Formula	Space group	Method	Result	measured
O₈Sn₃Zn₂	C2/m, #12	r²SCAN	Pugh's ductility index (B/G) 2.54; longitudinal sound velocity 5.74 km s⁻¹; transverse acoustic velocity 2.92 km s⁻¹; average sound velocity 3.27 km s⁻¹; Debye temp. 422 K; κL,min 1.2 W m⁻¹ K⁻¹	-
β-Ga2Se3	Cc	r2SCAN shifted to the HSE06 gap	static refractive index n(0) 2.62; electronic part of the relative permittivity (εel) 6.86; n(589 nm) 2.90; birefringence Δn at long wavelengths 0.021; birefringence Δn at 589 nm 0.152; direct absorption onset at α = 1 μm⁻¹ 2.26 eV	Ga2Se3 (F-43m): refractive index 2.7 (Wemple-DiDomenico fit to the index from reflectance below the gap); Ga2Se3 (phase not stated): electronic permittivity 8.9
AlAuTa₂	Pmmm, #47	r²SCAN	absorption cross section per unit volume of a small sphere in water from 400 to 700 nm 12 μm²/μm³; absorption cross section per unit volume of a small sphere in water from 700 to 1350 nm 5.3 μm²/μm³	-
C₁₂H₈O₄	C2/c, #15	r2SCAN+rVV10	electron effective mass along [010] 1.2 m0; electron effective mass along a direction 4° from [101̄] 3.0 m0; electron effective mass along a direction 30° from [101] 7.1 m0	-
B₂O₆PbZn₂	Pccn, #56	r²SCAN	Pugh's ductility index (B/G) 2.30; longitudinal sound velocity 3.98 km s⁻¹; transverse acoustic velocity 2.09 km s⁻¹; average sound velocity 2.33 km s⁻¹; Debye temp. 292 K; κL,min 0.80 W m⁻¹ K⁻¹	-
CaCoZnP	P4/nmm	r²SCAN	Fermi-level DOS projected onto Ca 3d orbitals (per eV per Ca atom) 0.34; Fermi-level DOS projected onto Co 3d orbitals (per eV per Co atom) 0.65; Fermi-level DOS projected onto Zn 3d orbitals (per eV per Zn atom) 0.006; Fermi-level DOS projected onto P 3p orbitals (per eV per P atom) 0.29	-
Al₂MgS₄	I4̄, #82	r²SCAN	average Bader volume per Mg atom 6.5 Å³; average Bader volume per Al atom 5.2 Å³; average Bader volume per S atom 34.5 Å³	-
CaP	P6̄m2, #187	r²SCAN	conduction-band effective mass parallel to the ab plane 1.8 m0; electron effective mass me* along the c direction 0.10 m0	-